Within PBEsol, cubic PdTe2 (Pa-3) is found to have an isotropic Poisson ratio (VRH) of 0.354, a vL (polycrystal) of 3.920 km/s, a vt (polycrystal) of 1.863 km/s and a Debye characteristic temperature from elastic data of 217.3 K. When PdTe2 (CdI2-type 1T, P-3m1) is measured, the Debye temperature is 207 K (single crystal, calorimetric, specific heat).
Within PBE, zinc-blende HfC is found to have an isotropic Poisson ratio (VRH) of 0.406. Experimentally, HfC (Fm-3m) has a Poisson's ratio of 0.17 (298 K).
cubic Cd3GaC (Pm-3m) was studied in r2SCAN, where its isotropic Poisson ratio (VRH) equals 0.406, its vL (polycrystal) equals 3.460 km/s, its vt (polycrystal) equals 1.377 km/s and its Debye characteristic temperature from elastic data equals 172.1 K.
cubic CsSnBr3 (Pm-3m) was studied in PBEsol, where its isotropic Poisson ratio (VRH) equals 0.310, its vL (polycrystal) equals 2.878 km/s, its vt (polycrystal) equals 1.511 km/s, its Debye characteristic temperature from elastic data equals 149.5 K and its hole eff. mass (directional harmonic avg.) equals 0.040 m_0.